Simulation summary

## Mn1 Sb2 Yb1 (P4/nmm, #129)
PBEsol results
remark: 4f levels left out
largest local magnetic moment (spin contribution): 3.255 Bohr magnetons
expt.: Mn1 Sb2 Yb1 (orthorhombic Pnma): ordered moment = 3.17 μB (single crystal, for Mn, single-crystal neutron diffraction)

## Bi1 Ga14 Se7 Te13 (P1, #1)
r2SCAN+rVV10 results
remark: doubtful
largest local magnetic moment (spin contribution): 0.063 Bohr magnetons

## Cu6 Mn1 O8 (I4/mmm, #139), Al replacing Cu (Al_Cu), 1 in 12
PBEsol results
remark: doubtful: the result may have an error that comes from the set-up or the analysis
largest local magnetic moment (spin contribution): 3.361 Bohr magnetons

## Bi1 Cu1 Mn1 Se3 (P21/m, #11), (0 1 0)-oriented surface, 5.9 Å film
HSE06 results
remark: not the ground state
largest local magnetic moment (spin contribution): 4.235 Bohr magnetons

## Au1 Bi1 O2 (C2/m, #12), neutral Bi on the Au site (Bi_Au) (site 2 of 2), 32-atom cell
DD-RSH-CAM results
remark: doubtful: differences from other cells or methods may come from unequal k-meshes, smearings or other settings
largest local magnetic moment (spin contribution): 0.373 Bohr magnetons

## Fe2 Rb1 Te3 (C2221, #20)
r²SCAN results
largest local magnetic moment (spin contribution): 3.231 Bohr magnetons

## Bi2 O2 Se1 (I4/mmm, #139), Re replacing Bi (Re_Bi), 1 in 18
r2SCANh results
remark: doubtful: the result may have an error that comes from the set-up or the analysis
largest local magnetic moment (spin contribution): 1.065 Bohr magnetons

## B3 Ca4 O10 Sm1 (Cm, #8), Sr replacing Ca (Sr_Ca) (site 1 of 2), 1 in 8
r²SCAN results
remark: doubtful: the cells may be in different spin or electronic states, so their differences needn't come from the stated change
largest local magnetic moment (spin contribution): 4.855 Bohr magnetons

## ordered In0.125Al0.875As (Pmm2, #25), neutral vacant As site (Vac_As) (site 5 of 6), 32-atom cell
r2SCAN+rVV10 results
largest local magnetic moment (spin contribution): 0.089 Bohr magnetons

## Ca2 Mn1 O7 V1 (Cm, #8)
optB88-vdW results
largest local magnetic moment (spin contribution): 1.516 Bohr magnetons

## Fe5 O8 (C2/m, #12), (1 1 0)-oriented surface, 4.8 Å film
r2SCAN+rVV10 results
largest local magnetic moment (spin contribution): 3.920 Bohr magnetons

## Ag1 Fe1 I4 (I-4, #82)
PBEsol results
remark: not the ground state; doubtful: the moment doesn't fit the electron count, so bands are partly filled on this k-mesh
largest local magnetic moment (spin contribution): 3.469 Bohr magnetons

## Cl1 Co1 F1 (P21/m, #11)
mTASK results
largest local magnetic moment (spin contribution): 2.804 Bohr magnetons

## sanguite (KCuCl3) (P21/c, #14)
r²SCAN results
remark: not the ground state
largest local magnetic moment (spin contribution): 0.553 Bohr magnetons

## Al5 Mn1 Pd4 (P4/mmm, #123), (1 1 0)-oriented surface, 4.3 Å film
HSE06 results
largest local magnetic moment (spin contribution): 4.288 Bohr magnetons

## Na3VBr6 (C2), (100) surface, 6.7 Å film
HSE06 results
largest local magnetic moment (spin contribution): 1.897 Bohr magnetons

## Br6 Cs2 Mn1, film, in (111) orientation,, about 12 Å thick (on the ordered crystal's own axes)
N12-SX results
largest local magnetic moment (spin contribution): 2.904 Bohr magnetons

## C1 Mn1 O3 (P2/c, #13), (0 0 1)-oriented surface, 11.6 Å film
vdW-DF-C09 results
remark: not the ground state
largest local magnetic moment (spin contribution): 4.642 Bohr magnetons

## Br6 Ge1 Rb1 Sb1 (P312, #149), neutral Rb interstitial (Rb_i), 27-atom cell
r²SCAN results
remark: doubtful: the cell's symmetry or starting geometry may have kept it from a lower structure
largest local magnetic moment (spin contribution): 0.454 Bohr magnetons

## tetragonal SrMoO4, H replacing O (H_O), 12.5% H
HISS results
remark: doubtful: differences from other cells or methods may come from unequal k-meshes, smearings or other settings
largest local magnetic moment (spin contribution): 0.490 Bohr magnetons

## Cu1 O3 Si1 (Pmma, #51)
rVV10 results
remark: not the ground state
largest local magnetic moment (spin contribution): 0.665 Bohr magnetons

## Co1 In2 (I4/mcm, #140), (1 0 1)-oriented surface, 6.3 Å film
HSE06 results
remark: doubtful: the cells may differ in a second way, such as a distortion that only some of them made, so their differences needn't come from the stated change
largest local magnetic moment (spin contribution): 1.879 Bohr magnetons

## O4 Te3 U4 (I4/mmm, #139)
MS-B86bl results
largest local magnetic moment (spin contribution): 2.499 Bohr magnetons

## Cu1 Fe1 O1 (P4/nmm, #129), ultrathin sheet, 1 layer
HISS results
remark: not the ground state; doubtful: the cells may be in different spin or electronic states, so their differences needn't come from the stated change
largest local magnetic moment (spin contribution): 3.760 Bohr magnetons

## Br3 Y1, neutral vacant Br site (Vac_Br) in a sheet, 32-atom cell
PBEsol results
remark: doubtful: the cell's symmetry or starting geometry may have kept it from a lower structure
largest local magnetic moment (spin contribution): 0.119 Bohr magnetons

## V2MoO6 (P42/mnm), (100) surface, 9.3 Å film
r²SCAN results
remark: doubtful: differences from other cells or methods may come from unequal k-meshes, smearings or other settings
largest local magnetic moment (spin contribution): 1.214 Bohr magnetons

## AmOCl (P4/nmm)
HSE06 results
largest local magnetic moment (spin contribution): 5.972 Bohr magnetons

## rutile-like CoC4N6
r²SCAN results
largest local magnetic moment (spin contribution): 0.930 Bohr magnetons
expt.: ordered moment = 2.67 μB (for Co, neutron powder diffraction)

## F6 In1 Sb1 V1 (P3, #143)
vdW-DF results
largest local magnetic moment (spin contribution): 2.677 Bohr magnetons

## fluorite UO2
r2SCAN+SOC results
largest local magnetic moment (spin contribution): 1.795 Bohr magnetons
largest absolute orbital contribution to an atom's magnetic moment: 1.400 Bohr magnetons
expt.: ordered moment = 1.8 μB (fluorite, for U, 0 K)

## CrF5 (Pbcm)
MGGAC results
largest local magnetic moment (spin contribution): 1.022 Bohr magnetons

## CmO2 (Fm-3m)
SCAN+rVV10 results
largest local magnetic moment (spin contribution): 6.185 Bohr magnetons